Computed values

At the r²SCAN level, Al5BN6 in P31m (+3% uniaxial strain along [0001]) shows a mean transverse normal strain of -0.520 %. According to PBEsol, monoclinic Pb₂CdSe₃ in C2/m (remark: doubtful: it relaxed to a cell whose proportions differ from the given one's by over 8%) has a volume of 26.4 Å^3/atom. According to HISS, orthorhombic SrAg₂PbGe in Imm2 (using the SrAg₂GaGe cell parameters) has a near-Fermi-level density of states (DOS, window half-width ≈ 0.2 eV) of 0.236 states/eV per atom. According to r²SCAN+rVV10, rhombohedral MgZn₄Se₃Te₂ in R3m (ε_biax = +2% in the (0001) plane) has a volume of 26.2 Å^3/atom. At the PBEsol level, rhombohedral La₂GaFeO₆ in R3̄ (remark: not the ground state) shows a largest local magnetic moment (spin contribution) of 3.863 Bohr magnetons. According to PBEsol, BaSrCa2Ge2 in Pmn21 has a polycrystalline shear modulus in the Voigt-Reuss-Hill approximation of 21.12 GPa, a Hill Young's modulus EH of 52.48 GPa, a Poisson's ratio from the Hill-averaged bulk and shear moduli of 0.243, an aggregate compressional wave velocity VP of 3.926 km s⁻¹ and a polycrystalline shear wave velocity of 2.288 km s⁻¹. According to AM05, tetragonal Ta₂CrIr in P4/mmm (ε_biax = -1.2% in the (001) plane) has a near-Fermi-level density of states (DOS, window half-width ≈ 0.2 eV) of 0.680 states/eV per atom and a mean magnitude of the group velocity on the Fermi surface of 3.732 10⁵ m/s. At the r²SCAN level, anhydrite (CaSO4) in Cmcm (+0.8% uniaxial strain along [100]) (remark: without LO-TO splitting) shows a maximum zone-center phonon frequency (no LO-TO splitting) of 1149 cm⁻¹. In the lab, unstrained CaSO4 (Cmcm) shows a highest zone-centre phonon of 1160 cm⁻¹ (Raman). According to PET-OMat-S (machine-learned potential), rhombohedral Au₂SnSb₂ in R3̄m (remark: without LO-TO splitting) has a maximum zone-center phonon frequency (no LO-TO splitting) of 109 cm⁻¹. According to HSE06, Li4IrO4 in C2/m (remark: not the ground state; doubtful) has a CBM effective mass of 2.06 m_e. According to GLLB-SC, MgCd2HgSe4 in I-42m has a computed direct band gap of 1.636 eV. According to r²SCAN, tetragonal GaAl₄P₂As₃ in I4̄m2 ([110] axis strained uniaxially by +0.75%) has an E(ε) − E(0) of 0.339 meV per atom and an axial stress under uniaxial loading (tensile positive) of 0.667 GPa. According to r²SCAN, monoclinic MgHg₃SSe₂Te in Cm (ε_biax = +2.4% in the (100) plane) has a volume of 30.0 Å^3/atom. At the HSE06 level, RuPt4 in R-3m shows a near-Fermi-level density of states (DOS, window half-width ≈ 0.2 eV) of 0.989 states/eV per atom. At the HSE06 level, TiMnCoSn in F-43m (+3% biaxial strain in the (001) plane) shows a volume of 14.1 Å^3/atom. At the PBEsol on HSE06 bands + spin-orbit coupling level, cubic KSrSb in F4̄3m shows a directionally averaged electron mobility at 300 K of 209.5 cm²/Vs. According to rev-vdW-DF2, monoclinic Sc₂Pd₂Zn in C2/m has a computed E_gap of 0.00 eV. At the r²SCAN+D3(BJ) level, downeyite (SeO₂) (ε_biax = -1% in the (001) plane) shows an E(ε) − E(0) of 0.578 meV per atom and an avg. in-plane stress (+ = tension) of -0.652 GPa. At the r²SCAN level, monoclinic LaCuO₂ in C2/m shows a K0 of 109 GPa. When LaCuO2 (delafossite, R-3m) is measured, the bulk modulus is 154 GPa (powder, 298 K, 3rd-order Birch-Murnaghan fit, high-pressure XRD). At the PBEsol level, orthorhombic Sr₂AgAuCu₂Si₄ in C222 shows an aggregate compressional wave velocity VP of 4.977 km s⁻¹, a polycrystalline shear wave velocity of 2.813 km s⁻¹ and a θD from the mean sound velocity of 354.3 K. At the SCAN+rVV10 level, monoclinic BeMg₃Te₄ in Cm ([010] axis strained uniaxially by -1.5%) shows a volume of 30.1 Å^3/atom. At the LDA level, tetragonal MgLaY in I4mm (sheared by +3.38% between the [110] and [001] axes) shows a near-Fermi-level density of states (DOS, window half-width ≈ 0.4 eV) of 1.184 states/eV per atom. According to PBEsol, C16 Zr2Ni in I4/mcm (+2.25% uniaxial strain along [110]) has a lowest zone-center optical phonon frequency (negative if imaginary) of 124.4 cm⁻¹. According to PET-OMat-S (machine-learned potential), AlInGa2N2As2 in Pm has a lowest zone-center optical phonon frequency (negative if imaginary) of 76.68 cm⁻¹. According to PBEsol, orthorhombic LiBF₄ in Cmcm has a computed E_gap of 8.52 eV. According to r²SCAN, rhombohedral Al₂PSb in R3m (ε_biax = -3% in the (101̄0) plane) has a unit cell dimension c of 19.67 Å, a mass per unit volume of 3.611 g/cm³, a ⟨dNN⟩ of 2.413 Å, a min. P–1NN distance of 2.331 Å, a longest center-to-vertex distance in the P coordination polyhedron of 2.474 Å and an out-of-plane strain normal to (101̄0) of 2.038 %. According to PBEsol, tetragonal SrMnGe in P4/nmm (uniaxially strained by +2% along [001], zero transverse strain) has a net spin moment of 0.74 μB/atom. At the HSE06 level, monoclinic GeSiCSn in Cc (remark: without LO-TO splitting) shows a maximum zone-center phonon frequency (no LO-TO splitting) of 749 cm⁻¹. According to r²SCAN, tetragonal CdSiBi₂ in I4̄2d ([100] axis strained uniaxially by +1%) has an E(ε) − E(0) of 0.366 meV per atom and an axial stress under uniaxial loading (tensile positive) of 0.352 GPa. At the LDA level, orthorhombic ZrPbO₄ in Cmmm (using the ZrSnO₄ cell parameters) shows a computed direct band gap of 1.384 eV. According to LDA, orthorhombic Ti₃Ni₃InGa₂ in Amm2 (remark: doubtful: it includes the strain energy of another functional's geometry) has a formation energy of -0.51 eV per atom. According to r²SCAN, monoclinic Rb₂KPdCl₄F₂ in C2/m has a mass per unit volume of 3.228 g/cm³, a ⟨dNN⟩ of 2.421 Å, a lattice constant a of 8.654 Å, a b-axis length of 11.10 Å, a unit cell dimension c of 6.461 Å and a lattice angle β of the conventional cell of 124.6 deg.